Calculated properties

formula & symmetry & system & method & remark & magnetization M [μ_B/atom] & observed \\
\hline
Gd3AlO & P-4m2 & at 6 GPa & PBEsol & - & 0.00 & - \\
Al2Fe3Si & #164 & +2% biaxial strain in the (0001) plane & r²SCAN & doubtful & 0.19 & - \\
BCo2Fe & #62 & +1% biaxial strain in the (100) plane & TASK & doubtful: the run may have ended in a false, metastable or unconverged electronic or spin state & 1.41 & - \\
Fe5Ir4 & #139 & - & PBEsol & not the ground state; doubtful & 0.85 & - \\
MnS (manganous sulfide) & #136 & at 5 GPa & HSE06 & - & 0.00 & - \\
GaIr2Mn & #225 & - & LDA & - & 1.01 & - \\
LaNd2OSn & #123 & +2% biaxial strain in the (001) plane & r²SCAN & doubtful: the cells may be in different spin or electronic states, so their differences needn't come from the stated change & 1.60 & - \\
Fe7Ni & #65 & +1.2% biaxial strain in the (001) plane & vdW-DF-C09 & - & 2.00 & - \\
B2Ba2MnO6 & #12 & spins ferromagnetic & PBEsol & - & 0.45 & - \\
VCoSi & P-62m & - & r²SCAN & - & 0.39 & - \\
IrCo2Cu2Al & Imm2 & at 12 GPa & HSE06 & - & 0.77 & - \\
Ge2Mn2U & #139 & +1.2% biaxial strain in the (001) plane & PBEsol & - & 1.14 & unstrained Ge2Mn2U (I4/mmm): saturation moment per atom = 1.23 μB (single crystal, pulsed-field magnetisation along the easy c axis) \\